Simulation summary

[BEEF-vdW] Sr2Ca2Sb2Te [I4/mmm]: hole mass (harmonic mean over directions) = 0.249 m_e
[LDA] Au2Ni [I4/mmm]: reflectance at 589 nm = 60.56 %, refractive index at 589 nm = 2.409, extinction coefficient at 589 nm = 3.579, refractive index at 193 nm = 1.407, extinction coefficient at 193 nm = 1.723
[PET-OMat-S (machine-learned potential)] Co7Fe2Mn5 [P4/mmm]: volume = 12 Å³/atom
[rVV10] C5H13Cl3N2Zn [P2_1]: volume = 11 Å³/atom [expt.: volume 11.21 Å³/atom (293 K, diffraction)]
[HSE06] AuK3S2 [R32]: formation energy = -0.8 eV/atom
[HISS] IrCo6Ni5 [Cmmm], +4.5% uniaxial strain along [001] (remark: doubtful: the run may have ended in a false, metastable or unconverged electronic or spin state): density of states within about 0.4 eV of the Fermi level = 0.330 states/eV per atom, spin polarisation near the Fermi level = -36.06 %, largest spin moment on one atom = 2.274 μB
[GLLB-SC] Mg4SSe3 [Amm2], +2.4% biaxial strain in the (001) plane: hole mass (harmonic mean over directions) = 0.732 m_e
[optPBE-vdW] Ir5Au [P4/mmm]: elastic constant C33 = 376.2 GPa, elastic constant C44 = 119.0 GPa, Poisson's ratio (Hill average) = 0.299, longitudinal speed of sound in a polycrystal = 4.608 km/s, transverse speed of sound in a polycrystal = 2.468 km/s, elastic Debye temperature = 330.6 K
[HSE06+D3(BJ)] C40H60N2O6 [P-1]: theoretical smallest direct gap = 1.767 eV [expt.: C40H60N2O6 (P-1): optical gap 1.91 eV (film, optical absorption)]
[PBEsol+D3(BJ)] RbZn4P3 [R-3m]: shear modulus (Hill average) = 39.60 GPa, Young's modulus (Hill average) = 98.07 GPa, elastic constant C11 = 131.4 GPa, elastic constant C12 = 42.69 GPa, elastic constant C13 = 27.76 GPa
[HSE06+D3] dichlorodifluoromethane (CCl2F2) [Fdd2], at a pressure of 1 GPa: theoretical band gap = 7.6 eV
[rSCAN] Pt2Ag [Cmcm]: density of states within about 0.4 eV of the Fermi level = 0.938 states/eV per atom
[HSE06] NiYb2BaO5 [Immm], +1.5% uniaxial deformation along [001]: volume = 13 Å³/atom [expt.: unstrained NiYb2BaO5 (Immm): volume 13.11 Å³/atom (diffraction)]
[LDA] Ga12Zr [Fm-3m]: volume = 21 Å³/atom
[HSE06+D3] Sn2HfS4Se2 [C2/m]: volume = 24 Å³/atom
[r²SCAN+D3(BJ)] AlS2 [P-1]: bulk modulus = 24 GPa
[HSE06] AlZnTi [P6_3/mmc], -1% uniaxial deformation along [1-100]: theoretical band gap = 0.0 eV
[MACE-MPA-0 (machine-learned potential)] Zn2MgSe3 [P-3m1]: bulk modulus = 68 GPa
[r²SCAN+D3(BJ)-ATM] AgTeS2 [Pmn21], at 1 GPa: volume = 23 Å³/atom
[optB86b-vdW] NiCaSi3 [Cmmm]: density of states within about 0.2 eV of the Fermi level = 0.323 states/eV per atom
[PBEsol] Ba2ZnSn [Imm2]: formation energy = -0.4 eV/atom
[SCAN+rVV10] Pt3Sc2Mg2 [R-3m], biaxial ε_∥ = -1.5%, (0001) plane: volume = 18 Å³/atom
[LDA] magnesium telluride (MgTe) [F-43m]: median energy of the optical transitions = 4.831 eV
[PET-OMat-S+D3(BJ) (machine-learned potential)] RbVBr6 [F-43m], +1.5% uniaxial strain along [001]: energy relative to the unstrained cell = 0.167 meV/atom, uniaxial stress, positive in tension = 0.116 GPa